DFT results

Compound & Symmetry & Method & Remark & Average volume per atom [Å³/atom] & experiment \\
\hline
tetragonal CaNi$_{2}$Ga$_{2}$ & P4/nmm & PET-OMat-S (machine-learned potential) & - & 16.9 & - \\
monoclinic Sc$_{2}$PtRh$_{7}$In$_{6}$ & Pm & r2SCAN & - & 16.6 & - \\
tetragonal BaAu$_{3}$Ge & P4/nmm & SOGGA & - & 22.2 & - \\
tetragonal silver aluminum telluride & P-4m2 & LDA & - & 28.9 & AgAlTe2 (I-42d): volume 29.31 Å³/atom (diffraction) \\
monoclinic ordered Hf$_{1.5}$Ti$_{0.5}$N$_{2}$Se & Cm & PET-OMat-S (machine-learned potential) & - & 14.7 & - \\
orthorhombic HgZn$_{2}$S$_{3}$ & Cmc2$_{1}$ & Stillinger-Weber (force field) & - & 21.5 & - \\
orthorhombic VZn$_{5}$Pt$_{3}$ & Imm2 & HISS & doubtful: the cell isn't fully relaxed & 14.5 & - \\
orthorhombic ordered La$_{2}$TiN$_{2}$Te$_{1.5}$S$_{0.5}$ & Amm2 & SevenNet-l3i5 (machine-learned potential) & - & 21.2 & - \\
monoclinic ordered Hf$_{0.5}$Ti$_{0.5}$VO$_{4}$ & Pm & r2SCAN & - & 17.0 & - \\
ZrNiCuAl & P-6m2 & r2SCAN & - & 14.9 & - \\
monoclinic SnVPtS$_{6}$ & Cm & rev-vdW-DF2 & - & 20.0 & - \\
hexagonal BaZnSi & P6$_{3}$/mmc & r2SCAN+D3(BJ)-ATM & - & 26.5 & volume 26.90 Å³/atom (diffraction) \\